Simulation summary

LiNbO3-type ZnGeO3 (R3c, rhombohedral) ((10-10) in-plane biaxial strain of +1%) was studied in LDA, where its CBM effective mass equals 0.23 m_0. Within r2SCAN, rock-salt PbTe (Fm-3m, cubic) is found to have an atomic volume of 34.9 A^3/atom. In experiments on it, the volume is 33.60 Å³/atom (diffraction). Within HSE03, BaAl2TiO6 (P2_1/m, monoclinic) is found to have a computed minimum vertical band gap of 3.206 eV. InGaN2 (P3m1) (-2% biaxial strain in the (0001) plane) was studied in SevenNet-l3i5 (machine-learned potential) (remark: without LO-TO splitting), where its maximum zone-center phonon frequency (no LO-TO splitting) equals 618 cm^-1. ZB GaAs was studied in PBE, where its atomic volume equals 24.2 A^3/atom. Experiment gives GaAs (F-43m) a volume of 22.59 Å³/atom (diffraction). Within LDA, CdSnO2 (P4/nmm, tetragonal) is found to have a directional harmonic mean hole mass ⟨1/mh*⟩⁻¹ of 0.797 m_0. ordered Ge0.5Si0.5O2 (Cmmm, orthorhombic) was studied in GW (G0W0@PBE), where its computed VBM–CBM gap equals 4.72 eV. Within PBE, Ba2FeTaO6 (P4/mmm) (-3% biaxial strain in the (001) plane) (remark: not the ground state) is found to have a computed VBM–CBM gap of 0.00 eV. Within SCAN, SnO (Cmc2_1, orthorhombic) (external pressure of 0.5 GPa) is found to have a directional harmonic mean hole mass ⟨1/mh*⟩⁻¹ of 0.880 m_0. WN2 (P6_3/mmc, hexagonal) was studied in GW (G0W0@PBE), where its computed VBM–CBM gap equals 1.67 eV. LuSbPNF2 (Pm, monoclinic) ((010) in-plane biaxial strain of +1.6%) was studied in PET-OMat-S (machine-learned potential), where its atomic volume equals 18.8 A^3/atom. CrFe2Co2Ni7 (P-4m2, tetragonal) was studied in MS2, where its density of electronic states g(E) within roughly 0.4 eV on either side of the Fermi level equals 0.545 states/eV per atom, its spin polarisation in the vicinity of the Fermi level equals -8.25 % and its highest spin moment of any atom equals 3.020 μB. Within PBE, B2 ScPt (Pm-3m) is found to have a K0 of 136 GPa. Na3LiCr2O6 (C2/m, monoclinic) was studied in PBE+U, where its atomic volume equals 10.4 A^3/atom. WAg (Cmmm, orthorhombic) was studied in LDA, where its ΔEf equals 0.61 eV atom⁻¹. Within PET-OMat-S (machine-learned potential), W2CoSi (F-43m, cubic) is found to have a shear modulus (VRH average) of 55.65 GPa, an E_VRH of 155.1 GPa, a c11 of 289.6 GPa, a c12 of 219.5 GPa, a c44 of 75.87 GPa and a Hill-averaged Poisson ratio of 0.394. Within PBE, Ta3WC4 (P-1, triclinic) (C2/m configuration, 42% heteroatomic pairs) is found to have an atomic volume of 11.0 A^3/atom. Sr2ZrHfO6 (P4mm, tetragonal) was studied in SevenNet-l3i5 (machine-learned potential), where its atomic volume equals 14.6 A^3/atom. MgCdZnO3 (Cm) (-3% biaxial strain in the (001) plane) was studied in PBE, where its computed minimum vertical band gap equals 0.735 eV. Within r2SCAN, Ti6AlSiC4 (P-6m2, hexagonal) ((0001) in-plane biaxial strain of +1%) (remark: doubtful: the average over energy may be far from the value at the Fermi level itself, and can even change the other way) is found to have a density of electronic states g(E) within roughly 0.4 eV on either side of the Fermi level of 0.301 states/eV per atom. tetragonal WB ((001) in-plane biaxial strain of -2%) was studied in PBEsol, where its density of electronic states g(E) within roughly 0.2 eV on either side of the Fermi level equals 0.289 states/eV per atom. hcp Au was studied in PBEsol+D3(BJ), where its atomic volume equals 16.4 A^3/atom. In the lab, Au (P63/mmc) shows a volume of 17.77 Å³/atom (diffraction). Within revPBE, Mn2AlNbS6 (R3, rhombohedral) (remark: doubtful: it includes the strain energy of another functional's geometry) is found to have a ΔEf of -0.71 eV atom⁻¹. Within MACE-MPA-0+D3(BJ) (machine-learned potential), Al2GeO5 (Pnma, orthorhombic) is found to have a K0 of 149 GPa.